Calculated properties

1. Fe6C (C2/m): r2SCAN with spin-orbit coupling, self-consistent magnetic anisotropy constant K (r²SCAN, self-consistent) 0.11 MJ/m³, MCA energy per magnetic atom calculated self-consistently with r²SCAN 0.009 meV
2. FeNbO2F4 (Pc): r2SCAN+U+rVV10 density ρ 4.06 g cm⁻³, energy relative to the most stable decomposition products 9 meV atom⁻¹
3. LaMnRhO4 (P-1): r2SCAN+U (remark: the magnetic order is undecided) maximum atomic magnetic moment μ<sub>max</sub> 4.27 μB, volume magnetization μ<sub>0M</sub> 0.53 T, abs(P(E<sub>F</sub>)) 83 %, E(lowest non-FM order) − E(FM) 0.0 meV per magnetic atom
4. SiSeBr2 (Pna21): r2SCAN average volume per atom 33 Å³/atom
5. intermetallic WRh (Pmma, orthorhombic): r2SCAN total magnetic moment per atom 0.0 μB/atom
6. Mn2GeTaSe6 (P-1): r2SCAN+rVV10 calculated minimum vertical gap between the valence and conduction bands 0.36 eV
7. SbAs<sub>3</sub>Te<sub>6</sub> (P2<sub>1</sub>/m, monoclinic): AMSET (on r2SCAN's bands) electron mobility in the cell 153.7 cm² V⁻¹ s⁻¹, hole mobility (μ<sub>h</sub>) of the cell's absorber 74.4 cm² V⁻¹ s⁻¹
8. intermetallic BaPbSn (P2/m, monoclinic): r2SCAN with spin-orbit coupling r2SCAN+SOC band gap 0.09 eV
9. AgZn2InS4 (I-42m), (001) surface: r2SCAN E<sub>surf</sub> 0.6 J/m^2
10. intermetallic Zr<sub>3</sub>Ti<sub>2</sub>Mn<sub>3</sub> (R3m, rhombohedral): r2SCAN formation energy per atom -0.1 eV per atom
11. Ag<sub>2</sub>HfO<sub>3</sub> (silver hafnium oxide) (C2/m, monoclinic): r2SCAN average volume per atom 15 Å³/atom
12. GdZn<sub>3</sub>O<sub>4</sub> (gadolinium zinc oxide) (P-1, triclinic): r2SCAN average volume per atom 13 Å³/atom
13. MgSiO<sub>3</sub> (P2<sub>1</sub>/c, monoclinic): r2SCAN bulk modulus B 78 GPa [experiment: MgSiO3 (Pnma): bulk modulus = 264 GPa (Brillouin scattering)]
14. intermetallic Zr<sub>3</sub>Ta<sub>14</sub>Mn<sub>13</sub> (P4/mmm, tetragonal), double counting: fixed, bands: r2scan, kelvin: 600: r2SCAN+DMFT at 600 K with a fixed double counting, paramagnetic paramagnetic DMFT band gap 0.0 eV, ratio of the DMFT effective mass to the band mass 1.06, Sommerfeld parameter γ per f.u. in dynamical mean-field theory (DMFT) 30.0 mJ/(mol K²), largest persistent on-site moment along one axis in the paramagnetic DMFT solution 0.08 μB, maximum root-mean-square z component of the instantaneous local moment in DMFT 1.66 μB
15. CaGeO<sub>4</sub> (P1, triclinic): r2SCAN maximum atomic magnetic moment μ<sub>max</sub> 0.56 μB, volume magnetization μ<sub>0M</sub> 0.02 T, E(lowest non-FM order) − E(FM) -35 meV per magnetic atom
16. SbS<sub>2</sub> (C2/m, monoclinic): G0W0 with spin-orbit coupling calculated bandgap energy 1.7 eV
17. Cu2MgIn2S5 (Cm): r2SCAN formation energy per atom -0.8 eV per atom
18. intermetallic Mn<sub>6</sub>Ni<sub>5</sub>Cu<sub>25</sub> (P4/mmm, tetragonal): r2SCAN spin polarisation of the current along its most favourable direction 37 %, maximal altermagnetic spin-splitting energy 0.61 eV, mean altermagnetic spin-splitting energy ⟨ΔE⟩ 0.050 eV, altermagnetic (AM) stabilisation energy ΔE = min(E<sub>non</sub>-AM) − min(E<sub>AM</sub>) 33.2 meV per magnetic atom
19. LaPdSb (lanthanum palladium antimonide) (F-43m, cubic): r2SCAN average volume per atom 27 Å³/atom
20. CaFe<sub>10</sub>O<sub>16</sub> (calcium iron oxide) (C222<sub>1</sub>, orthorhombic): r2SCAN+U maximum atomic magnetic moment μ<sub>max</sub> 3.94 μB, volume magnetization μ<sub>0M</sub> 0.38 T, E(lowest non-FM order) − E(FM) -265 meV per magnetic atom
21. CsFeO<sub>2</sub> (cesium iron oxide) (Cmce, orthorhombic): HSE06 average volume per atom 20 Å³/atom
22. Sc<sub>2</sub>GaTiO<sub>5</sub> (scandium gallium titanium oxide) (P2/c, monoclinic): r2SCAN+U maximum atomic magnetic moment μ<sub>max</sub> 0.61 μB, volume magnetization μ<sub>0M</sub> 0.00 T, abs(P(E<sub>F</sub>)) 0.00 %, E(lowest non-FM order) − E(FM) -133 meV per magnetic atom
23. Mn<sub>2</sub>ReO<sub>6</sub> (manganese rhenium oxide) (P-31m, trigonal): r2SCAN calculated bandgap energy 0.0 eV
24. Tl<sub>2</sub>S (thallium sulfide) (P-3m1, trigonal): r2SCAN+rVV10 bulk modulus B 21 GPa
25. ramsdellite TiO<sub>2</sub>: r2SCAN average volume per atom 11 Å³/atom [experiment: volume = 11.43 Å³/atom (diffraction)]
26. intermetallic Ti<sub>3</sub>Sn (Pm-3n, cubic), (111)-oriented surface: r2SCAN electron work function 3.8 eV
27. MnSb<sub>2</sub>Se<sub>5</sub> (P2<sub>1</sub>/c, monoclinic): r2SCAN+rVV10 average volume per atom 25 Å³/atom
28. intermetallic MoCr<sub>2</sub>Mn<sub>2</sub> (I4/mmm, tetragonal), (102)-oriented surface: r2SCAN+rVV10 electron work function 4.1 eV
29. Al2O3 (Pna21): derived from diffusion Monte Carlo on cohesion (with LDA's fixed nodes) and from the RPA on formation and cohesion (on r2SCAN's orbitals) RPA underestimation of the cohesive energy 0.31 eV per atom
30. intermetallic Ni<sub>2</sub>Pd (P-3m1, trigonal): r2SCAN+rVV10 formation energy per atom 0.1 eV per atom
31. Ge<sub>2</sub>ON<sub>2</sub> (Pmma, orthorhombic): r2SCAN density ρ 4.43 g cm⁻³, cohesion energy 4.15 eV per atom
32. RhVS<sub>4</sub> (rhodium vanadium sulfide) (P-3m1, trigonal): r2SCAN+rVV10 density ρ 3.91 g cm⁻³, energy relative to the most stable decomposition products 198 meV atom⁻¹, cohesion energy 4.48 eV per atom, DOS at E<sub>F</sub> 0.56 per eV per atom